Calculated properties

formula & space group & functional & isotropic shear modulus [GPa] & Young's modulus of a randomly oriented polycrystal [GPa] & effective isotropic Poisson ratio & C11 [GPa] & C12 [GPa] & C13 [GPa] & lab value \\
\hline
α-germanium telluride & R3m & rVV10 & 21.3 & 52.9 & 0.239 & 81.2 & 19.5 & 20.8 & shear modulus = 20 GPa (resonant ultrasound spectroscopy at room temperature), Young's modulus = 50.9 GPa (resonant ultrasound spectroscopy at room temperature), Poisson's ratio = 0.27 (resonant ultrasound spectroscopy at room temperature) \\
lithium (Li) & Im-3m & rev-vdW-DF2 & 4.39 & 11.9 & 0.356 & 14.7 & 13.2 & 13.2 & shear modulus = 4.24 GPa (bcc, 298 K), Young's modulus = 11.7 GPa (bcc), Poisson's ratio = 0.359 (bcc), C11 = 13.5 GPa (bcc, 298 K), C12 = 11.4 GPa (bcc, 298 K) \\